Compound & Symmetry & System & lab value & Functional & Result \\
\hline
B1 YN & - & +0.5% isotropic strain within the (001) plane & unstrained YN (Fm-3m): smallest direct gap 1.45 eV (powder, optical absorption edge) & TASK & calculated smallest direct gap 1.478 eV \\
LiAgSc2Se3Te & No. 1 & - & - & DFT-HSE06 & calculated smallest direct gap 2.893 eV \\
Si4GeSn3 & Cm & -1% uniaxial strain along [100] & - & DFT-HSE06 & calculated smallest direct gap 0.326 eV \\
MgZnCdHgSe4 & No. 82 & - & - & TASK & calculated smallest direct gap 2.001 eV \\
Ba3Lu4O9 & R32 & -2% biaxial strain in the (0001) plane & unstrained Ba3Lu4O9 (R3): band gap 5.64 eV (powder, diffuse reflectance) & vdW-DF-cx & calculated smallest direct gap 3.227 eV \\
ordered Rb0.5K0.5O & No. 15 & +2.25% strain along the [001] axis, no transverse cell relaxation & - & DFT-HSE06 & calculated smallest direct gap 3.637 eV; energy relative to the unstrained cell 1.500 meV/atom; uniaxial stress, positive in tension 1.021 GPa \\
Ga2Si2O7 & No. 12 & - & - & DD-r2SCANH & calculated smallest direct gap 7.338 eV \\
BaYAgS2Se & No. 63 & - & - & LMBJ & calculated smallest direct gap 2.267 eV \\
BaSrSn2S4 & No. 10 & - & - & OFR2 & calculated smallest direct gap 1.232 eV \\
Y3CuSnS7 & No. 173 & +2% isotropic strain within the (0001) plane & - & DFT-r2SCAN & calculated smallest direct gap 2.026 eV \\
LiTaRuSn & No. 216 & - & - & DFT-HSE06 & calculated smallest direct gap 2.047 eV \\
In2GaAlAs4 & No. 38 & - & - & TASK & calculated smallest direct gap 1.157 eV \\
AsF3 & No. 63 & - & - & HSE06+D3 & calculated smallest direct gap 5.797 eV \\
BAs & No. 166 & - & BAs (zinc blende, F-43m): smallest direct gap 4.12 eV (300 K, spectroscopic ellipsometry) & TASK & calculated smallest direct gap 2.653 eV \\
Al3P2As & No. 115 & pressure: 4 GPa & - & DFT-HSE06 & calculated smallest direct gap 2.042 eV \\
tetragonal PbTiO3 & No. 99 & -1% isotropic strain within the (110) plane & - & GW (G₀W₀@HSE06) & calculated smallest direct gap 4.160 eV \\
Bi4As2Se3 & No. 164 & - & - & DFT-r2SCAN & calculated smallest direct gap 0.666 eV \\
ScSbO4 & Cmmm & - & - & RS-DDH & calculated smallest direct gap 3.869 eV \\
HfV2O4 & No. 74 & - & - & MN12-SX & calculated smallest direct gap 3.907 eV; largest spin moment on one atom 2.526 μB \\
Sc2InAlN4 & No. 12 & under uniaxial strain of -0.8% in the [100] direction & - & DFT-HSE06 & calculated smallest direct gap 3.000 eV \\
NaLi5H4At2 & No. 21 & - & - & DSH & calculated smallest direct gap 4.934 eV \\
Ga2CS & I-42d & -3.6% biaxial strain in the (100) plane & - & PBEsol+D3(BJ) & calculated smallest direct gap 1.299 eV \\
ordered Cd0.75Hg0.25Te & No. 160 & pressure: 1 GPa & Cd0.75Hg0.25Te (alloy, F-43m): optical gap 1.03 eV (film, electrodeposited, annealed at 300 C, optical absorption) & DFT-PBEsol & calculated smallest direct gap 0.187 eV \\
OsSi4P4 & No. 1 & under uniaxial strain of -1.5% in the [010] direction & - & DFT-HSE06 & calculated smallest direct gap 2.589 eV \\